crystal & method & volume [Å³ per atom] & observed \\
\hline
cubic zirconium carbide & MS2 & 12.9 & volume = 12.98 Å³/atom (298 K, diffraction) \\